First-principles data

Task: estimate the HSE06 result for copper zinc tin sulfide (Cu2ZnSnS4) (I-42m) (uniaxially strained by +2.25% along [100]).
Answer: theoretical Eg (direct) 1.201 eV, energy relative to the unstrained structure 1.641 meV/atom and uniaxial stress (tension positive) 1.187 GPa

Q: What does PBEsol give for Ag1 La1 S1 Se1 (P3m1)?
A: The theoretical Eg (direct) is 1.715 eV.

Q: What does GLLB-SC give for Br3 Cl1 K1 O1 V1 (P1) (+1.5% (001) biaxial strain)?
A: The theoretical Eg (direct) is 1.682 eV.

In experiments on GaS (3-layer polytype, R-3m), the band gap is 2.55 eV (film, room-temperature photoluminescence).
Q: What does evGW@r²SCAN give for gallium monosulfide (GaS) (R-3m) (uniaxially strained by -0.5% along [0001])?
A: The theoretical Eg (direct) is 3.245 eV.

Q: What does DD-RSH-CAM give for Mg1 N1 O1 Sc1 (P4/mmm) (uniaxially strained by +1.2% along [001])?
A: The theoretical Eg (direct) is 2.335 eV.

Task: estimate the HSE06 result for aluminum orthovanadate (AlVO4) (F-43m) (+1% (001) biaxial strain).
Answer: theoretical Eg (direct) 5.256 eV, energy relative to the unstrained structure 1.021 meV/atom and average in-plane normal stress (+ tensile, − compressive) 0.790 GPa

Q: What does WC give for Cs1 Li1 S2 Zn1 (I-4m2)?
A: The theoretical Eg (direct) is 2.567 eV.

Q: What does HSE06 give for Au1 La2 Li1 O2 Se2 (P-4m2)?
A: The theoretical Eg (direct) is 2.166 eV.